First-principles data

compound & space group & case & method & remark & calculated energy band gap [eV] & measured \\
\hline
wurtzite ZnS & P63mc & (10-10) surface, 9.8 Å film & HSE06@PBE & - & 3.52 & bulk ZnS (2H, P63mc): band gap = 3.91 eV (2 K, gap at Gamma) \\
orthorhombic Na$_2$AuAs & Cmcm, orthorhombic & - & HSE06@PBE & - & 0.81 & - \\
orthorhombic TiPN$_3$ & Amm2, orthorhombic & - & HSE06 & - & 1.71 & - \\
monoclinic Sb$_4$Se$_3$Te$_3$ & C2/m, monoclinic & (010) facet, 6.2 Å thin film & PBE & - & 0.00 & bulk Sb2Se1.5Te1.5 (alloy): optical gap = 0.09 eV (optical properties) \\
TaB & - & (110) film, about 11 Å thick, with Nb for the outermost Ta & PBEsol & - & 0.00 & - \\
2H-WSSe & P63mc & sheet, 3 layers & r2SCAN+rVV10 & - & 0.51 & WSSe (P3m1): optical gap = 1.9 eV (film, 1 layer, 0 K, photoluminescence) \\
triclinic Hf$_2$SnS$_6$ & P$\bar{1}$, triclinic & - & HSE06 & - & 1.54 & - \\
HfTiO4 & P21/m & (010) surface, 5.8 Å film & PBEsol+U & - & 4.42 & HfTiO4 (orthorhombic, Pbcn): optical gap = 3.42 eV (film, annealed, indirect allowed transition, XPS Hf:Ti 0.38:0.62, optical absorption) \\
Cu$_2$Te$_4$BrCl & - & two-dimensional crystal & HSE06 & - & 1.81 & - \\
anatase (TiO$_2$) & - & - & HSE06 & - & 3.65 & band gap = 3.3 eV (anatase, approximate value) \\
orthorhombic InAl$_2$N$_3$ & Cmc2$_1$, orthorhombic & - & PBE+D3(BJ) & - & 1.66 & - \\
monoclinic Th$_2$SeS$_5$ & Pm, monoclinic & - & rVV10 & - & 1.40 & - \\
BaCaBi2S4F2 & - & sheet & HSE06@PBE & - & 1.39 & - \\
hexagonal PbS & P6$_3$mc, hexagonal & (10$\bar{1}$0) facet, 10.7 Å thin film & HSE06 & - & 1.36 & bulk PbS (Fm-3m): band gap = 0.39 eV (300 K) \\
cubic Al$_4$AsP$_3$ & P$\bar{4}$3m, cubic & - & GW (G0W0 from PBE) & - & 1.92 & - \\
matlockite-type PbFI & - & two-dimensional crystal, N = 2 layers & HSE06@PBE & - & 2.82 & - \\
CoCuSn2 & P-3m1 & (10-10) surface, 3.4 Å film & RPBE & - & 0.00 & - \\
trigonal InGaAlP$_3$ & P3m1, trigonal & - & LDA & - & 0.99 & - \\
hexagonal WSeTe & P6$_3$mc, hexagonal & two-dimensional crystal, layer number N = 1 & HSE06 & - & 1.95 & - \\
tetragonal Cs$_2$BrCl & P4/mmm, tetragonal & - & HSE06@PBE & - & 6.01 & - \\
orthorhombic VCr$_3$B$_3$C & Amm2, orthorhombic & (010) facet, 7.3 Å thin film & PBEsol & doubtful & 0.00 & - \\
alpha-quartz SiO$_2$ & - & (0001) facet, 9.1 Å thin film & HSE06@PBE & - & 5.64 & bulk SiO2 (quartz, P3121): band gap = 9.0 eV (approximate) \\
trigonal In$_2$AsSb & P3m1, trigonal & (11$\bar{2}$0) facet, 8.9 Å thin film & SCAN & - & 1.14 & InAs0.50Sb0.50 (alloy, zinc blende, F-43m): band gap = 0.11 eV (film, 5 K, magneto-infrared transmission) \\
orthorhombic Ti$_2$WMoSi$_4$ & Pmm2, orthorhombic & - & PBE & - & 0.00 & - \\